Q: What does DFT-r2SCAN give for TaNbC2 (C2/m)?
A: The energy of formation is -0.72 eV/atom.

Task: estimate the SevenNet-l3i5 (machine-learned potential) result for Ge₅Sn (No. 10).
Answer: energy of formation 0.02 eV/atom

When InN (P63mc) is measured, the formation enthalpy is -4.2 kcal/mol (298 K).
Task: estimate the DFT-PBEsol result for cubic indium nitride.
Answer: energy of formation 0.00 eV/atom

Task: estimate the DFT-PBEsol result for ordered Zn₀.₄Cd₀.₆S₀.₈Te₀.₂ (No. 119).
Answer: energy of formation -0.60 eV/atom

Task: estimate the PBE+D3(BJ) result for Al3PAsSb (Cm).
Answer: energy of formation -0.32 eV/atom

Q: What does PET-OMat-S (machine-learned potential) give for the hafnium niobium nitride Hf₂NbN₃ (No. 164)?
A: The energy of formation is -1.54 eV/atom.

Task: estimate the r2SCAN+rVV10 result for HfSiCSn (No. 160) (remark: doubtful: it includes the strain energy of another functional's geometry).
Answer: energy of formation 0.25 eV/atom

Experimentally, TiCu (P4/nmm) has a formation enthalpy of -19.2 kJ/mol, or -0.0995 eV/atom (powder, high-temperature calorimetry).
Q: What does BLYP give for CsCl-type TiCu (P4/mmm symmetry prior to optimization) (remark: doubtful: it includes the strain energy of another functional's geometry)?
A: The energy of formation is -0.03 eV/atom.

Task: estimate the DFT (LDA) result for Bi2Sb2Se3Te3 (R3m).
Answer: energy of formation -0.24 eV/atom

Task: estimate the PET-MAD-S 1.6 (machine-learned potential) result for Nb₂Zr₂C₃N (No. 166).
Answer: energy of formation -1.00 eV/atom

Q: What does DFT-r2SCAN give for Sc2InGa2N5 (R3m)?
A: The energy of formation is -0.91 eV/atom.

Task: estimate the DFT-PBE result for Ge3Si (C2/m).
Answer: energy of formation 0.01 eV/atom